Calculated properties

We ran r2SCAN meta-GGA on ZnNH [P2_13, no. 198] and found that its computed minimum vertical gap between the valence and conduction bands is 2.29 eV.

Experimentally, ZnIn2S4 (hexagonal, P63mc) has a band gap of 2.4 eV (powder, UV-vis diffuse reflectance). We ran HSE06 hybrid DFT on ZnIn2S4 [I-4, no. 82] and found that its computed minimum vertical gap between the valence and conduction bands is 2.66 eV.

We ran HSE06+D3 on NbSe2Cl2 [C2/m, no. 12] and found that its computed minimum vertical gap between the valence and conduction bands is 1.45 eV, its density is 4.85 g/cm3 and its decomposition energy ΔEd (compound minus competing phases) is -18 meV per atom.

We ran HSE06 hybrid DFT on half-Heusler LuPdSb and found that its computed minimum vertical gap between the valence and conduction bands is 1.17 eV.

We ran HSE06 hybrid DFT on LiAlSi2N4 [I-4, no. 82] and found that its computed minimum vertical gap between the valence and conduction bands is 4.95 eV.

We ran r2SCAN meta-GGA on KPbBiF6 [Imm2, no. 44] and found that its computed minimum vertical gap between the valence and conduction bands is 5.39 eV.

When Li2CN2 [I4/mmm] is calculated with r2SCAN meta-GGA, the computed minimum vertical gap between the valence and conduction bands is 4.06 eV.

We ran HSE06 hybrid DFT on LuOCl [P4/nmm] and found that its computed minimum vertical gap between the valence and conduction bands is 6.27 eV.

When AgBiCr2O8 [I-4, no. 82] is calculated with HSE06 hybrid DFT, the computed minimum vertical gap between the valence and conduction bands is 2.51 eV.

We ran HSE06 hybrid DFT on LuAlO3 [Pnma, no. 62] and found that its computed minimum vertical gap between the valence and conduction bands is 7.76 eV.

We ran HSE06 hybrid DFT on Cs2CuHS2 [P2_1/m, no. 11] and found that its computed minimum vertical gap between the valence and conduction bands is 2.74 eV.

We ran HSE06 hybrid DFT on CsSnF3 [Pm-3m, no. 221] and found that its computed minimum vertical gap between the valence and conduction bands is 2.32 eV.

When CsAs4O6Br [P6/mmm, no. 191] is calculated with HSE06 hybrid DFT, the computed minimum vertical gap between the valence and conduction bands is 4.48 eV.

When TlNbOCl4 [C2, no. 5] is calculated with HSE06 hybrid DFT, the computed minimum vertical gap between the valence and conduction bands is 2.97 eV.

We ran HSE06 hybrid DFT on Sr2HfGeO6 [I4/m] and found that its computed minimum vertical gap between the valence and conduction bands is 6.45 eV.

In experiments on HgIn2S4 (Fd-3m), the smallest direct gap is 1.75 eV (optical reflection). When HgIn2S4 [Pmm2, no. 25] is calculated with HSE06 hybrid DFT, the computed minimum vertical gap between the valence and conduction bands is 1.41 eV.

We ran HSE06 hybrid DFT on Zr5Sn13O36 [P-1, no. 2] and found that its computed minimum vertical gap between the valence and conduction bands is 4.19 eV.

When NaGe2N3 [Cm] is calculated with HSE06 hybrid DFT, the computed minimum vertical gap between the valence and conduction bands is 3.75 eV.

We ran HSE06 hybrid DFT on Sr3SiO5 [P4/ncc] and found that its computed minimum vertical gap between the valence and conduction bands is 5.59 eV.

In experiments on In(OH)3 (Im-3), the band gap is 5.15 eV. We ran HSE06 hybrid DFT on In(OH)3 [Cc, no. 9] and found that its computed minimum vertical gap between the valence and conduction bands is 4.68 eV.

When InSnF3 [P4/nmm] is calculated with HSE06 hybrid DFT, the computed minimum vertical gap between the valence and conduction bands is 4.08 eV.

Experiment gives TiSn2O4 (P42/mbc) a band gap of 1.5 eV (powder, surface photovoltage spectroscopy). We ran HSE06 hybrid DFT on TiSn2O4 [P42/mbc] and found that its computed minimum vertical gap between the valence and conduction bands is 1.99 eV and its computed Eg (with SOC) is 1.95 eV.

When Na3TlI4 [I4/mmm, no. 139] is calculated with HSE06 hybrid DFT, the computed minimum vertical gap between the valence and conduction bands is 2.97 eV.

In experiments on PbO2 (plattnerite, P42/mnm), the density is 9.42 g/cm³ (natural mineral). We ran HSE06+D3 on PbO2 [P4_2/nmc, no. 137] and found that its computed minimum vertical gap between the valence and conduction bands is 0.96 eV, its density is 10.60 g/cm3 and its decomposition energy ΔEd (compound minus competing phases) is 60 meV per atom.